DFT results

With PW91, we obtain for Ga substituting for Sn in Mg6HgSn (P4/mmm) (1 in 4) (remark: doubtful: it includes the strain energy of another functional's geometry) a substitution energy of 0.19 eV.
With DFT (PBE), we obtain for Si$_3$GeN$_4$O$_2$ (P1, triclinic) a mean distance from Si to its 4 nearest neighbours of 1.716 Å.
With DFT (PBEsol), we obtain for a barium dopant on a potassium site (BaK) (10-fold site) in K$_3$ZnH$_5$ (I4/mcm, tetragonal) (1/12 substitution) (remark: doubtful) a net spin moment of the cell of 0.333 μB and a largest spin moment on one atom of 0.022 μB.
Calculations on the (010) surface of SnGeTe2 (Cm) (8.6 Å film) with DFT (PBEsol) yield a mean distance to the nearest neighbour of 2.821 Å, a distance between the film's outermost nuclei of 6.647 Å and a shortest distance between two atoms of 2.765 Å.
Calculations on the (110) face of SnPbS$_2$ (P4/mmm, tetragonal) (slab thickness = 8.8 Å) with DFT (PBEsol) yield an electron affinity of 3.65 eV.
Calculations on a neutral missing lithium atom (VLi) (next to 4 Ga and 4 Li) in Li$_2$RhGa (F-43m, cubic) (32-atom simulation cell, with respect to the elemental phases) with DFT (PBE) (remark: doubtful: it includes the strain energy of another functional's geometry) yield a defect formation energy of 0.99 eV.
Calculations on the (10-10) face of Cd$_3$Hg$_3$S$_3$TeSe$_2$ (P31m, trigonal) (slab thickness = 12.8 Å) with DFT (PBEsol) yield an ionization energy of 5.53 eV.
With DFT (PBEsol), we obtain for GeSi2N4 (I-42d) a lattice constant a of 6.545 Å and a lattice constant c of 6.637 Å.
With DFT (PBEsol), we obtain for the (10-10) face of delafossite CuRhO$_2$ (slab thickness = 4.4 Å) a work function of 5.62 eV.
Calculations on an indium dopant on a gold site (InAu) in Mo$_6$IrAu (Pm-3, cubic) (1/4 substitution) with DFT (PBE) yield a lattice constant a of 5.030 Å, a mean distance from the doped site to its 12 nearest neighbours of 2.842 Å and a change in volume per atom of 0.354 %.
Calculations on CoSBr (Pmmn, orthorhombic) with rVV10 yield a lattice constant a of 3.439 Å, a lattice constant b of 4.464 Å, a lattice constant c of 7.825 Å, a density of 4.725 g/cm³, a mean distance to the nearest neighbour of 2.319 Å and a mean spacing of the layers of 7.825 Å.
Calculations on Ge substituting for Al (site 2 of 3) in In2GaAl3N6 (P3m1) (1 in 9) with DFT-LDA (remark: doubtful: it includes the strain energy of another functional's geometry) yield a substitution energy of 3.45 eV.
Calculations on the (110) face of VCoSi (F-43m, cubic) (slab thickness = 11.4 Å) with r2SCAN meta-GGA yield a mean distance to the nearest neighbour of 2.277 Å, a distance between the film's outermost nuclei of 9.446 Å and a shortest distance between two atoms of 2.230 Å.
Calculations on the (11-20) surface of TiMoN2 (P63/mmc) (4.3 Å film) with DFT (PBE) yield a density of states within about 0.2 eV of the Fermi level of 0.782 states/eV per atom.
Calculations on the (100) facet of AlLiBr₄ (Cmmm, #65) (8.4 Å thick film) with DFT (PBEsol) yield a mean distance to the nearest neighbour of 2.416 Å, a distance between the film's outermost nuclei of 6.623 Å and a shortest distance between two atoms of 2.322 Å.
With r2SCAN0, we obtain for a calcium dopant on a strontium site (CaSr) in strontium digermanide (SrGe$_2$) (P-3m1, trigonal) (1/9 substitution) a computed widest gap near the Fermi level of 0.905 eV and a computed gap between filled and empty levels of 0.905 eV.
Calculations on a two-dimensional structure of W$_2$MoS$_6$ (Cm, monoclinic) (number of layers: 1) with SevenNet-l3i5 (machine-learned potential) (remark: doubtful: it includes the strain energy of another functional's geometry) yield an energy of formation of -0.86 eV/atom.
With DFT (PBE), we obtain for ZrTiVN$_3$ (P-3m1, trigonal) a density of states within about 0.4 eV of the Fermi level of 0.551 states/eV per atom.
Calculations on a two-dimensional structure of BiSbSeSTe with DFT (PBE) yield an ionization energy of 5.73 eV.
Calculations on Hf$_2$TaNbTe$_8$ (C2/m, monoclinic) with rev-vdW-DF2 yield an energy of formation of -0.57 eV/atom.
Calculations on InScO$_3$ (C2/m, monoclinic) with LAK yield a computed smallest direct gap of 3.878 eV.
Calculations on the (001) face of pyrite-type platinum diphosphide (Pa-3, cubic) (slab thickness = 8.5 Å) with SCAN yield a computed band gap of 0.00 eV.
Calculations on the (110) face of CsCl-type YCu (slab thickness = 9.7 Å) with DFT-LDA yield a work function of 3.46 eV.
Calculations on Ca$_4$CTeI$_2$ (C2/m, monoclinic) with SevenNet-l3i5 (machine-learned potential) yield a lowest optical phonon at the zone centre (negative if imaginary) of 44.33 cm⁻¹.
With DFT-LDA, we obtain for PdNi2 (I4/mmm) a density of states within about 0.2 eV of the Fermi level of 1.789 states/eV per atom, a mean Fermi velocity of 2.376 10⁵ m/s, a spin polarisation near the Fermi level of -77.98 % and a largest spin moment on one atom of 0.704 μB.
With HSE03, we obtain for MgZnO$_2$ (Cm, monoclinic) a computed smallest direct gap of 3.515 eV. Measurements on MgZnO2 (alloy, P63mc) find a band gap of 4.5 eV (film).
With DFT (PBEsol), we obtain for the (110) face of orthorhombic tridymite (silica) (C222$_1$, orthorhombic) (slab thickness = 13.1 Å) a surface energy of 1.70 J/m2. As measured, SiO2 (amorphous) has a mean surface energy of 0.259 J/m² (296 K, surface enthalpy, dried precipitated silica gel, heat of solution calorimetry).
With DFT (PBE), we obtain for barium metatantalate (BaTa$_2$O$_6$) (Pbam, orthorhombic) a hole mass (harmonic mean over directions) of 1.679 m_e.
With DFT (PBEsol), we obtain for the (11-20) face of Nb$_2$CN (P3m1, trigonal) (slab thickness = 9.8 Å) a mean distance to the nearest neighbour of 2.008 Å, a distance between the film's outermost nuclei of 8.224 Å and a shortest distance between two atoms of 1.965 Å.
Calculations on a two-dimensional structure of Bi$_3$SbTe$_6$ (Cm, monoclinic) (layer count 2) with rVV10 yield a hole mass (harmonic mean over directions) of 0.242 m_e.
Calculations on the (11-20) face of vanadium monoselenide (VSe) (P6$_3$/mmc, hexagonal) (slab thickness = 3.6 Å) with HSE03 (remark: not the ground state) yield a net moment of 1.50 μB/atom.
With DFT (PBE), we obtain for the (110) face of NiCuAl$_2$ (P4/mmm, tetragonal) (slab thickness = 6.2 Å) a density of states within about 0.2 eV of the Fermi level of 0.421 states/eV per atom.